DFT results

FeSi-type PtAl, (111) plane strained biaxially by +1.6% | WC | DOS near E_F (about ±0.2 eV): 0.217 states/eV per atom
Li2AgSn in F-43m | PET-MAD-S 1.6 (machine-learned potential) | V/N: 17.5 Å³/atom [experiment: volume = 17.58 Å³/atom (diffraction)]
SiSe2 in I-42d, at 1.5 GPa | DFT-r2SCAN | V/N: 25.0 Å³/atom [experiment: SiSe2 (Ibam) at ambient pressure: volume = 28.28 Å³/atom (diffraction)]
HfVSi in P4/nmm | OFR2 | formation energy: -0.74 eV/atom
Ge5S2SeTe2 in C2/m | DFT-r2SCAN | mean distance between the germanium site and the 6 closest atoms: 2.848 Å
Cu3Au-type Pt3In, (111) plane strained biaxially by +0.8% | DFT-HSE06 | lowest zone-center optical phonon frequency (negative if imaginary): 100.7 1/cm
In2Al2PSb3 in R3m, keeping the In2Ga2PSb3 lattice | DFT-r2SCAN | mean NN distance: 2.609 Å | mean distance between the aluminum site and the 4 closest atoms: 2.634 Å
Hf5Cd in P4/mmm, uniaxial strain ε = +1% along [100] | DFT-PBEsol | DOS near E_F (about ±0.2 eV): 1.173 states/eV per atom | total energy per atom referenced to zero strain: 0.808 meV per atom | uniaxial stress (tension positive): 1.057 GPa
InAl2NAs2 in Imm2, (100) plane strained biaxially by -0.75% | PET-OMat-S (machine-learned potential) (remark: without LO-TO splitting) | highest optical phonon frequency at Γ: 709 1/cm
Cs3AuI2 in I4/mmm, keeping the Rb3AuI2 lattice | PET-MAD-S 1.6 (machine-learned potential) (remark: without LO-TO splitting) | highest optical phonon frequency at Γ: 98 1/cm
Dy2CN2O2 in P-3m1 | MS0 | net magnetization: 1.43 μB per atom
PrScPt2Zn in F222 | DFT-PBEsol | net magnetization: 0.49 μB per atom
ZrTi2CuGa2 in I4/mmm | MACE-MPA-0 (machine-learned potential) | B_0: 115 GPa
Na2InSbBr6 in R3 | rev-vdW-DF2 | electron effective mass m*: 0.92 mₑ
CaCuN in P4_2/mmc | MACE-MPA-0 (machine-learned potential) | B_0: 82 GPa
Na2SnH6 in Fm-3m | r2SCAN+SOC | formation energy: 0.10 eV/atom